Computed values

In the lab, V2AlC (P63/mmc) shows a formation enthalpy of -188 kJ/mol, or -0.488 eV per atom (give or take 0.037, at 298 K, from a reaction's equilibrium temperature). With DFT-r2SCAN, we obtain for V₂AlC MAX phase [P6₃/mmc, #194] a ΔH_f of -0.6 eV/atom.

Calculations on HfTiO4 [P21/m] (at 6 GPa) with GLLB-SC yield a direction-averaged hole mass m_h (harmonic mean) of 1.455 mₑ.

With GW (G0W0@PBE), we obtain for LiAlS2 [P3m1] (+3% biaxial strain in the (0001) plane, other dimensions held) a calculated band-gap energy of 3.0 eV.

With DFT-r2SCAN, we obtain for SnSiO4 [Pc] a CBM effective mass of 0.57 mₑ.

Calculations on Mg₃GaC [Pm3̄m, #221] with DFT-PBEsol yield a crystal density of 3.074 g/cc, an average distance from each atom to its closest neighbor of 2.367 Å, a lattice parameter along the a axis of 4.372 Å and an average distance from the C site to its 6 nearest neighbors of 2.186 Å.

Calculations on CoNiGe₂ [Pmc2₁, #26] (+1% axial strain in the [010] direction) with DFT-r2SCAN yield a density of states N(E) averaged over approximately E_F ± 0.2 eV of 0.285 states/eV per atom.

Calculations on ordered Hf₀.₇₅Zr₀.₂₅N [I4/mmm, #139] ((110) biaxial strain, ε_∥ = +2.4%, ε_⊥ = 0) with DFT-PBE yield an average distance from each atom to its closest neighbor of 2.300 Å, a minimum first-shell coordination distance d_min of N of 2.291 Å and a longest N bond length in the first coordination shell of 2.372 Å.

Calculations on TiTaRu₂ [Fm3̄m, #225] with DFT-r2SCAN yield a mean magnitude of the group velocity on the Fermi surface of 3.553 10⁵ m/s.

Calculations on ordered Hf₁.₅Zr₀.₅N [Amm2, #38] ((001) in-plane biaxial strain of -2%) with DFT-PBE yield a calculated band-gap energy of 0.0 eV.

With DFT-PBE, we obtain for HfNbIr2O8 [C2/m] (+1% uniaxial strain along [001]) a density of states N(E) averaged over approximately E_F ± 0.4 eV of 0.308 states/eV per atom, an elastic strain energy of 0.318 meV/atom and a uniaxial stress (tension positive) of 0.955 GPa.

Calculations on PbZn₃S₄ [P3m1, #156] with DFT-PBEsol yield a CBM effective mass of 0.64 mₑ.

Calculations on Fe₂CoNi [P6̄m2, #187] ((112̄0) biaxial strain, ε_∥ = +2%, ε_⊥ = 0) with DFT-PBEsol yield a density of states N(E) averaged over approximately E_F ± 0.2 eV of 1.236 states/eV per atom, a mean magnitude of the group velocity on the Fermi surface of 2.295 10⁵ m/s, a spin polarization around the Fermi energy of -46.78 %, a maximum spin magnetic moment on a single atom of 2.333 μB, an elastic strain energy of 6.098 meV/atom and an average in-plane stress (tensile positive) of 5.408 GPa.

With PET-OMat-S (machine-learned potential), we obtain for NbMnSi2 [Pmn21] a lowest zone-center optical phonon frequency (negative if imaginary) of 121.2 cm-1.

With DFT-PBEsol, we obtain for AuCuSn₂ [P3̄m1, #164] a density of states N(E) averaged over approximately E_F ± 0.4 eV of 0.326 states/eV per atom.

Experiment gives unstrained Se (A8, P3121) a = 4.35, c = 4.96 Å. Experiment gives unstrained Se (α, blue, hexagonal, P3121) a density of 4.79 g/cm³ (293 K). With r2SCAN+D3(BJ), we obtain for t-Se ((0001) in-plane biaxial strain of +1%) a unit-cell parameter c of 5.000 Å, a crystal density of 4.780 g/cc, an average distance from each atom to its closest neighbor of 2.380 Å, a minimum first-shell coordination distance d_min of Se of 2.380 Å, a longest Se bond length in the first coordination shell of 2.380 Å and a lattice strain Δd/d_0 of the (0001) planes of -0.424 %.

Calculations on alumotantite (AlTaO₄) ((010) in-plane biaxial strain of +1.6%) with MACE-MPA-0 (machine-learned potential) yield a lowest zone-center optical phonon frequency (negative if imaginary) of 72.17 cm-1.

With DFT-PBEsol, we obtain for ordered AlP₀.₅As₀.₅ [R3m, #160] (remark: without LO-TO splitting) a top zone-centre optical mode of 416 cm-1.

Calculations on Cr₄AlN₃ [P6₃/mmc, #194] with PET-OMat-S (machine-learned potential) yield a bulk modulus B of 199 GPa.

Calculations on TaW2Mo2C5 [P3m1] (at 3 GPa) with DFT-PBE yield a density of states N(E) averaged over approximately E_F ± 0.2 eV of 0.283 states/eV per atom.

Experimentally, Ba2SnO4 (I4/mmm) has a volume of 16.17 Å³/atom (diffraction). Calculations on Ruddlesden-Popper Ba2SnO4 [I4/mmm] with rigid-ion Morse (force field) yield a volume per atom of 16 Å³ per atom.

Calculations on ordered Ge₀.₃₇₅Si₀.₆₂₅ [Pm, #6] (-2.4% axial strain in the [100] direction) with DFT-PBE yield a lattice parameter along the a axis of 6.639 Å, a b-axis lattice constant of 3.956 Å, a unit-cell parameter c of 13.00 Å, a crystal density of 3.486 g/cc, an average distance from each atom to its closest neighbor of 2.380 Å and a minimum first-shell coordination distance d_min of Ge of 2.377 Å.

Calculations on CoNiSi2 [P4mm] with DFT (LDA) yield a density of states N(E) averaged over approximately E_F ± 0.2 eV of 0.456 states/eV per atom and a mean magnitude of the group velocity on the Fermi surface of 3.443 10⁵ m/s.

With DFT-PBE, we obtain for CaZrSn₂Si₂ [Imm2, #44] a lattice parameter along the a axis of 3.685 Å, a b-axis lattice constant of 3.834 Å, a unit-cell parameter c of 20.25 Å, a crystal density of 4.932 g/cc and an average distance from each atom to its closest neighbor of 2.746 Å.

Calculations on Zn₄ZrP₂Sb₂ [P4/mmm, #123] (constrained to the Zn₄ZrP₂As₂ lattice) with DFT-PBEsol yield an average distance from each atom to its closest neighbor of 2.438 Å and a first-shell ⟨d⟩ at the Sb site of 2.720 Å.

With DFT-PBEsol, we obtain for Mg2Cd3Co3O8 [Pm] (remark: not the ground state) a ΔH_f of -1.2 eV/atom.

Experiment gives Cu2ZnSiSe4 (orthorhombic, Pmn21) a density of 5.22 g/cm³. Calculations on Cu₂ZnSiSe₄ [P3̄m1, #164] with PBE+D3(BJ) yield a crystal density of 5.246 g/cc, an average distance from each atom to its closest neighbor of 2.318 Å, a lattice parameter along the a axis of 3.661 Å, a unit-cell parameter c of 14.63 Å and an average distance from the Cu site to its 2 nearest neighbors of 2.248 Å.

With DFT-HSE06, we obtain for Sr2TiSnO6 [Fm-3m] (+2% biaxial strain in the (001) plane) a calculated band-gap energy of 4.6 eV.

With DFT-PBEsol, we obtain for Au₅Ag₃Sn₈ [P3̄m1, #164] a volume per atom of 22 Å³ per atom.

Calculations on Sc₂TiSiO₇ [Cm, #8] ((001) in-plane biaxial strain of -3.6%) with DFT-PBE yield a volume per atom of 12 Å³ per atom.

Calculations on BaNiSTe [Pmm2, #25] (at a pressure of 1 GPa) with DFT-PBEsol yield a volume per atom of 24 Å³ per atom.

With GFN1-xTB (tight binding), we obtain for TiS₂ [P3̄m1, #164] (remark: doubtful: it relaxed to a cell whose proportions differ from the given one's by over 8%) a density of states N(E) averaged over approximately E_F ± 0.2 eV of 0.356 states/eV per atom and a mean magnitude of the group velocity on the Fermi surface of 1.004 10⁵ m/s.

With PBE0@PBE, we obtain for ZrSnS₄ [I4̄, #82] a calculated band-gap energy of 3.2 eV.